Calculated properties

NaGaSi (space group P63/mmc) | rSCAN | volume: 22.9 Å³/atom
tetragonal Ti2CuP3 (space group P-4m2, No. 115) | HSE06 | volume: 14.3 Å³/atom
tetragonal Zn2LiRu (space group P4/mmm, No. 123) | LDA | volume: 12.6 Å³/atom
trigonal Ca2BaSb2 (space group P-3m1, No. 164) | HSE06 | volume: 39.1 Å³/atom
tetragonal Ga3P2Sb (space group I-4m2, No. 119) | PET-MAD-S 1.6+D3(BJ) (machine-learned potential) | volume: 22.5 Å³/atom
tetragonal NiCaGeH (space group P4/nmm, No. 129) | MACE-MPA-0 (machine-learned potential) | volume: 15.2 Å³/atom; vs observed: volume 15.56 Å³/atom (diffraction)
tetragonal SnCu2Mg (space group P4/mmm, No. 123) | PET-OMAD-S (machine-learned potential) | volume: 15.9 Å³/atom
β-V2O5 (space group P21/m) | HSE06+D3(BJ) | volume: 11.1 Å³/atom; vs observed: V2O5 (Pmmn): volume 12.91 Å³/atom (diffraction)
tetragonal KS8 (space group I4/mmm, No. 139) | r2SCAN+D4 | volume: 28.8 Å³/atom
tetragonal Si3CGe2 (space group I-4m2, No. 119), [110] axis strained uniaxially by -3.6% | HSE06 | volume: 16.8 Å³/atom
hexagonal BiSeBr (space group P6_3mc, No. 186), (0001) biaxial strain, ε = +0.75% | LDA | volume: 29.8 Å³/atom
cubic LuF3 (space group Pm-3m, No. 221), Pm-3m starting model | r2SCAN | volume: 19.4 Å³/atom